| formula | symmetry | case | measured | theory | remark | result |
|---|---|---|---|---|---|---|
| TaRh3Ge3 | Cmcm | - | - | r2SCAN meta-GGA | - | density 11.17 g/cm³; energy above competing phases 214 meV/atom; cohesive energy 5.50 eV/atom; states at Fermi level 0.58 per eV per atom |
| AgInO5As | P21/m | - | - | r2SCAN+rVV10 | - | largest atomic moment 0.38 μB; magnetisation 0.00 T |
| H6B8O15 | Pc | - | - | r2SCAN+rVV10 | - | density 2.77 g/cm³; energy above competing phases 29 meV/atom; cohesive energy 5.80 eV/atom |
| GdHBr | R-3m | - | - | r2SCAN+rVV10 | - | net magnetic moment 0.00 μB per atom |
| Zn2Ag2O5 | P42mc | - | - | r2SCAN meta-GGA | - | density 5.82 g/cm³; energy above competing phases 169 meV/atom; cohesive energy 3.17 eV/atom |
| AlSi6 | Cmmm | - | - | r2SCAN meta-GGA | - | volume 19.6 Å³ per atom |
| Mn3VTe4 | P63/mmc | - | - | r2SCAN+rVV10 | - | density 6.34 g/cm³; energy above competing phases 16 meV/atom; cohesive energy 3.72 eV/atom |
| Li2Mn2GaTe5 | C2 | (10-1) surface | - | r2SCAN meta-GGA | - | surface energy 0.30 J/m² |
| arsenic pentafluoride (AsF5) | I4/m | - | - | r2SCAN+rVV10 | - | formation energy -2.22 eV per atom |
| V2GaO4 | I41/amd | - | - | r2SCAN+U | - | volume 10.5 Å³ per atom |
| Bi4Zn3Ba3 | Pnma | - | - | r2SCAN meta-GGA | - | volume 33.1 Å³ per atom |
| Si2CO2 | Pnma | - | - | r2SCAN+rVV10 | - | volume 11.2 Å³ per atom |
| Ti5Cu8Ga3 | Pmmm | - | - | r2SCAN meta-GGA | - | shear modulus 60 GPa; Young's modulus 158 GPa |
| VCaO3 | P21/c | - | - | r2SCAN+U | - | formation energy -2.95 eV per atom |
| Nb4Gd3O3 | I4/mmm | - | - | r2SCAN meta-GGA | - | formation energy -1.51 eV per atom |
| MgSb4Te4 | R-3m | - | - | r2SCAN+rVV10 | - | formation energy -0.27 eV per atom |
| Bi2AgTe4 | R-3m | - | - | r2SCAN+rVV10 | - | formation energy -0.17 eV per atom |
| CuB2O4 | I41/amd | - | - | HSE06 hybrid DFT | - | mean altermagnetic splitting in HSE06 0.030 eV |
| zirconium silicate (ZrSiO4) | I41/amd | - | volume 10.93 Å³/atom (diffraction) | r2SCAN meta-GGA | - | volume 10.9 Å³ per atom |
| Zn2VO9P2 | I4cm | - | - | r2SCAN+U+rVV10 | - | density 3.63 g/cm³; energy above competing phases 23 meV/atom |
| YInW2N6 | P31m | - | - | r2SCAN meta-GGA | the magnetic order is undecided | largest atomic moment 0.49 μB; magnetisation 0.03 T; size of the spin polarisation at Fermi level 11 %; lead of parallel spins over the best other order -2 meV per magnetic atom |
| YCo2Cu3 | Cmmm | - | - | DFT (PBEsol) | the magnetic order is undecided | largest atomic moment 1.08 μB; magnetisation 0.00 T; size of the spin polarisation at Fermi level 0.00 %; lead of parallel spins over the best other order -2 meV per magnetic atom |
| SnCuW2 | P3m1 | - | - | r2SCAN meta-GGA | - | formation energy 0.08 eV per atom |
| Sc3Si4Bi3 | Pmm2 | - | - | r2SCAN+rVV10 | - | volume 22.1 Å³ per atom |
| V2TiO4 | Fmm2 | - | - | r2SCAN+U | - | volume 10.5 Å³ per atom |
| YHfGe2N5 | Cmcm | - | - | r2SCAN meta-GGA | - | formation energy -0.78 eV per atom |
| Bi9Co2La9(001) | I4/mmm | - | - | DFT (PBEsol) | - | surface energy 0.56 J/m² |
| RhGa2CuS5 | R3m | - | - | r2SCAN+rVV10 | - | net magnetic moment 0.00 μB per atom |
| PtBi2O6 | P321 | - | - | r2SCAN+rVV10 | - | volume 13.7 Å³ per atom |
| YCo4Si2 | P42/mnm | - | - | r2SCAN meta-GGA | - | formation energy -0.42 eV per atom |
| Ti5NiSb3 | P63/mcm | - | - | r2SCAN meta-GGA | - | formation energy -0.57 eV per atom |
| Ti2NbO5 | P1 | - | - | r2SCAN+U | - | density 5.10 g/cm³; energy above competing phases 33 meV/atom; states at Fermi level 0.04 per eV per atom |